Calculated properties

compound	space group	case	experimental value	method	result
LaSeCl	Pnma	on the lattice of LaTeCl	-	DD-r2SCANH	calculated smallest direct gap 3.005 eV
tetragonal SrTiO3	I4/mcm	sheared by +3.6% between the [110] and [001] axes	unstrained SrTiO3 (I4/mcm): band gap = 3.2 eV (single crystal, 4.2 K, spectroscopic ellipsometry)	HSE06	calculated smallest direct gap 3.319 eV; energy relative to the unstrained cell 5.796 meV/atom; shear stress 4.422 GPa